Crystal; Space group; expt.; Theory; Incompressibility [GPa]
zircon-type holmium(III) phosphate; -; bulk modulus = 152 GPa (zircon, single crystal, 300 K, high-pressure single-crystal XRD); DFT (PBEsol); 155
CaB3O3(OH)5·4H2O; #14; -; BLYP; 21